Q: What does r2SCAN+rVV10 give for PrSmS3 (space group Pnma) (remark: 4f levels left out)?
A: The calculated band gap is 1.0 eV.

Experimentally, CdAl2S4 (I-4) has a band gap of 3.94 eV (single crystal, 85 K, transmittance and reflectance).
Task: estimate the DD-r2SCANH with spin-orbit coupling result for spinel cadmium thioaluminate.
Answer: calculated band gap 4.0 eV

Task: estimate the r²SCAN result for Ag2SiSe3 (space group Cmc2_1, #36).
Answer: calculated band gap 1.0 eV

Task: estimate the HSE06 result for Mg2Si2AsP3 (space group C2, #5).
Answer: calculated band gap 1.9 eV

Task: estimate the DD-r2SCANH with spin-orbit coupling result for Rb2Sb4S7 (space group P2_1/c, #14).
Answer: calculated band gap 2.1 eV

Q: What does HSE06 give for Sc2SnI2 (space group R-3m, #166) (remark: without spin-orbit coupling)?
A: The calculated band gap is 0.2 eV.

Task: estimate the HSE06 result for Ag2CdGeTe4 (space group I-4, #82).
Answer: calculated band gap 0.8 eV

Q: What does r2SCAN+rVV10 give for Cs2SiSe3 (space group C2/m, #12)?
A: The calculated band gap is 2.6 eV.

Q: What does r2SCAN+rVV10 give for Mo9NiSi6 (space group I-42m, #121)?
A: The calculated band gap is 0.0 eV.

Q: What does r2SCAN+rVV10 give for Mg4Te3Se (space group Pmn2_1, #31)?
A: The calculated band gap is 3.1 eV.

Q: What does r²SCAN give for Hf2TaMn3 (space group P-3m1, #164)?
A: The calculated band gap is 0.0 eV.

Task: estimate the HSE06 result for InSbSe4 (space group P2/m, #10).
Answer: calculated band gap 0.1 eV

Task: estimate the HSE06 result for AgGeSiP3 (space group Cm, #8).
Answer: calculated band gap 0.3 eV

Measurements on Sc2O3 (Ia-3) find a band gap of 6.0 eV (approximate).
Q: What does HSE06 give for scandium oxide (Sc2O3) (space group R-3c, #167)?
A: The calculated band gap is 6.0 eV.

Task: estimate the GW (G₀W₀@r2SCAN) result for AgGa5Se4S4 (space group P-42m) (start: r²SCAN).
Answer: calculated band gap 1.9 eV

Q: What does r2SCAN+U give for ZrVO4 (space group P2/c, #13)?
A: The calculated band gap is 1.4 eV.